| compound | symmetry | system | theory | remark | result | expt. |
|---|---|---|---|---|---|---|
| Sr2TiNbO6 | P4/mmm, #123 | +1.6% biaxial (100) strain at constant perpendicular cell length | WC | - | density of states within about 0.2 eV of the Fermi level 0.207 states/eV per atom | - |
| Al5P3Sb2 | R3m | - | PET-MAD-S 1.6+D3(BJ) (machine-learned potential) | without LO-TO splitting | highest zone-center phonon frequency 455 cm⁻¹ | - |
| GeTiO4 | P-421m, #113 | (001) biaxial strain, ε = +0.8% | GGA-PBE | - | mean electron effective mass 1.45 electron masses | - |
| perite PbBiO2Cl | - | shear strain of +6.75% between the [010] and [001] directions | HSE | - | computed band gap 3.08 eV | PbBiO2Cl (Cmcm): optical gap 2.45 eV (at an unstated temperature, by diffuse reflectance, on a powder) |
| NiS (nickel(II) sulfide) | P42/mmc, #131 | - | GGA-PBEsol | - | volume 15.3 Å³ per atom | NiS (R3m): volume 14.02 Å³/atom (diffraction) |
| CeHf3Si4 | Pm, #6 | - | GGA-PBEsol | - | volume 18.0 Å³ per atom | - |
| HfGeTe4 | Cmc21, #36 | (010) biaxial strain, ε = +1.5% | PET-OMAD-S+D3(BJ) (machine-learned potential) | - | energy relative to the unstrained cell 3.057 meV/atom; mean in-plane stress, positive in tension 1.233 GPa | - |
| MnFe | P4/mmm, #123 | under uniaxial strain of +1.6% in the [001] direction | GGA-PBE | doubtful | volume 10.6 Å³ per atom | - |
| LaBiFe2O6 | R32 | at 7.5 GPa | GGA-PBEsol | - | volume 10.7 Å³ per atom | - |
| InScO3 | P63/mmc, #194 | (0001) biaxial strain, ε = -0.75% | GGA-PBEsol | - | volume 12.6 Å³ per atom | - |
| Au5Cu3Sn8 | C2/m, #12 | (001) biaxial strain, ε = +0.75% | r²SCAN | - | volume 21.4 Å³ per atom | - |
| cubic strontium stannate | Pm-3m, #221 | at 16 GPa | r²SCAN | - | lattice constant a 3.960 Å; density 6.799 g/cm³; mean distance to the nearest neighbour 2.144 Å; shortest distance from Sn to its first shell of neighbours 1.980 Å; longest distance from Sn to its first shell of neighbours 1.980 Å; change in volume -7.658 % | SrSnO3 (perovskite, Pnma) at ambient pressure: density 6.434 g/cm³ (from unit-cell volume) |